Rh3B2 (space group Imma) | r2SCAN meta-GGA (remark: doubtful: it includes the strain energy of another functional's geometry) | formation enthalpy: -0.31 eV per atom
Fe5IrSi2 (space group P-4m2) | SevenNet-l3i5 (machine-learned potential) | formation enthalpy: -0.43 eV per atom
UPSe (space group P4/nmm) | DFT (PBEsol) | formation enthalpy: -0.95 eV per atom
Au2CdSiS4 (space group Pmn2_1) | WC (remark: doubtful: it includes the strain energy of another functional's geometry) | formation enthalpy: -0.31 eV per atom
V3WNi3Si5 (space group R3m) | DFT (PBEsol) | formation enthalpy: -0.15 eV per atom
C54H58Sn2 (space group P-1) | PET-OMAD-S+D3(BJ) (machine-learned potential) | formation enthalpy: -0.01 eV per atom
GaB2As2Sb (space group Imm2) | HSE06 hybrid DFT (remark: doubtful: it includes the strain energy of another functional's geometry) | formation enthalpy: 0.08 eV per atom
HgMnSSe (space group Cm) | DFT (PBEsol) | formation enthalpy: -0.25 eV per atom
MgZnSSe (space group R3m) | SevenNet-0 (machine-learned potential) | formation enthalpy: -1.03 eV per atom
SrCdGeSe4 (space group Ama2) | PET-OMat-S (machine-learned potential) | formation enthalpy: -0.90 eV per atom
Mg4CdZnS6 (space group P2/m) | HSE06 hybrid DFT | formation enthalpy: -1.26 eV per atom
Pb2CdSnTe4 (space group Cccm) | LAK (remark: doubtful: it includes the strain energy of another functional's geometry) | formation enthalpy: -0.35 eV per atom
Na2MgSnS4 (space group I-42m) | r2SCAN meta-GGA | formation enthalpy: -1.15 eV per atom
Rb4SnPb3Br12 (space group I4/m) | r2SCAN meta-GGA | formation enthalpy: -1.53 eV per atom
Cd3ZnSeTe3 (space group P3m1) | PBEsol+D3(BJ) (remark: doubtful: it includes the strain energy of another functional's geometry) | formation enthalpy: -0.30 eV per atom
Zr3Ir2PdZnIn2 (space group Amm2) | r2SCAN meta-GGA | formation enthalpy: -0.77 eV per atom
CaTa7O9 (space group P4/mmm) | OFR2 | formation enthalpy: -2.33 eV per atom
Ti2Cu3 (space group Cmcm) | r2SCAN meta-GGA | formation enthalpy: -0.11 eV per atom; vs observed: Ti2Cu3 (P4/nmm): formation enthalpy = -46.8 kJ/mol, or -0.09701 eV/atom (calorimetry)
Sn3S4Te2 (space group P-3m1) | optB88-vdW (remark: doubtful: it includes the strain energy of another functional's geometry) | formation enthalpy: -0.38 eV per atom
TlInBiH (space group P3m1) | DFT-LDA | formation enthalpy: 0.09 eV per atom
Ba2Mn2O5 (space group P4/mmm) | r2SCAN meta-GGA (remark: not the ground state) | formation enthalpy: -2.51 eV per atom
YGa (space group Cmcm) | r2SCAN meta-GGA | formation enthalpy: -0.78 eV per atom; vs observed: formation enthalpy = -140 kJ/mol (powder, high-temperature direct synthesis calorimetry)
Ti6GaSn (space group Pmm2) | DFT (PBEsol) | formation enthalpy: -0.33 eV per atom
Ga2SSeTe (space group Cm) | HSE06 hybrid DFT | formation enthalpy: -0.59 eV per atom